Crystal; Symmetry; System; Method; Remark; Result; experiment
monoclinic lanthanum yttrium oxide (LaY3O6); Cm; -; DFT (r2SCAN); -; "density 5.833 g/cm³; mean distance to the nearest neighbour 2.265 Å; lattice constant a 13.43 Å; lattice constant b 3.678 Å; lattice constant c 6.565 Å; β of the conventional cell 118.2 °"; -
tetragonal K2NaOCl; P4/mbm; -; DFT-PBEsol; -; "shear modulus (Hill average) 15.61 GPa; Young's modulus (Hill average) 38.66 GPa; elastic constant C11 41.85 GPa; elastic constant C12 19.59 GPa; elastic constant C13 9.87 GPa"; -
A15 IrTi3; Pm-3n; under biaxial strain of +3.6% in the (001) plane, other dimensions fixed; SevenNet-l3i5 (machine-learned potential); without LO-TO splitting; highest zone-center phonon frequency 309 cm⁻¹; -
monoclinic ordered BeCdSe1.5S0.5; Cm; -; PET-MAD-S 1.6+D3(BJ) (machine-learned potential); without LO-TO splitting; highest zone-center phonon frequency 525 cm⁻¹; -
CdI2-type SiS2; P-3m1; +0.5% uniaxial strain along [11-20]; rVV10; without LO-TO splitting; highest zone-center phonon frequency 540 cm⁻¹; unstrained SiS2 (bulk chain structure of edge-sharing tetrahedra, Ibam): highest zone-centre phonon 630 cm⁻¹ (Raman)
triclinic Ni3Pt3Co3W2Mn; P-1; -; hybrid DFT (HSE06); doubtful; formation energy -0.19 eV per atom; -
KIF2; P63/mmc; +3% biaxial strain in the (10-10) plane, other dimensions held; LDA+SOC; -; calculated band gap 0.97 eV; -
MgCa2S3; Immm; -; DFT (r2SCAN); -; "density 2.606 g/cm³; mean distance to the nearest neighbour 2.715 Å; lattice constant a 3.899 Å; lattice constant b 5.594 Å; lattice constant c 11.72 Å; mean distance from the Ca site to its 6 nearest neighbours 2.807 Å"; -
triclinic Sb2S3; P-1; -; r²SCAN+D3(BJ); -; formation energy -0.35 eV per atom; Sb2S3 (Pnma): formation enthalpy -35.7 kcal/mol (291 K)
CrB-type CaSi; -; -; DFT (LDA); -; lowest optical phonon at the zone centre (negative if imaginary) 153.7 cm⁻¹; -
monoclinic yttrium chromium nitride (Y2CrN); C2/m; -; HSEsol; -; net magnetic moment 0.82 μB per atom; -
tetragonal intermetallic Ag2AuIn; P4/mmm; -; hybrid DFT (HSE06); -; bulk modulus 94 GPa; -